Calculated properties

Compound  Space group  System  Method  Remark  Result  experimental value
SiSeH2  P4/mmm  on the lattice of SiTeH2  rev-vdW-DF2  without LO-TO splitting  highest zone-center phonon frequency 1245 cm⁻¹  -
cubic SrF2  Fm-3m  -  DFT-PBEsol  without LO-TO splitting  highest zone-center phonon frequency 283 cm⁻¹  highest zone-centre phonon 383 cm⁻¹ (fluorite, 300 K)
AlBi2FeO6  No. 146  biaxial ε∥ = +1.5%, (0001) plane  DFT (LDA)  doubtful  mean electron effective mass 3.90 electron masses  -
D022 Al3Nb  -  -  DFT-PBE  without LO-TO splitting  highest zone-center phonon frequency 350 cm⁻¹  -
HfN4V3  No. 166  -  GFN1-xTB (tight binding)  doubtful: it relaxed to a cell whose proportions differ from the given one's by over 8%  volume 8.6 Å³ per atom  -
Ge3HfO8  No. 71  uniaxial strain ∥ [010]: -0.75%  PET-MAD-S 1.6 (machine-learned potential)  -  volume 10.1 Å³ per atom  -
Nb2O5  P2/m  -  DFT-PBEsol  -  volume 13.7 Å³ per atom  Nb2O5 (C2/c): volume 11.91 Å³/atom (diffraction)
Ag5Ir5NaY  No. 35  -  DFT-PBEsol  -  density of states within about 0.4 eV of the Fermi level 0.639 states/eV per atom  -